Computed values

We ran DFT (PBEsol) on Al4CuPt (space group Cmme) and found that its mean atomic volume is 15 Å³ per atom.

We ran DFT (PBE) on CoVSi (space group Pnma) and found that its mean atomic volume is 12 Å³ per atom. Experimentally, it has a volume of 12.23 Å³/atom (293 K, diffraction).

When Bi4SeS5 (space group Pm) is calculated with PET-OMAD-S+D3(BJ) (machine-learned potential), the mean atomic volume is 24 Å³ per atom.

We ran PET-OMAD-S (machine-learned potential) on PtBaSi3 (space group I4mm) and found that its mean atomic volume is 19 Å³ per atom.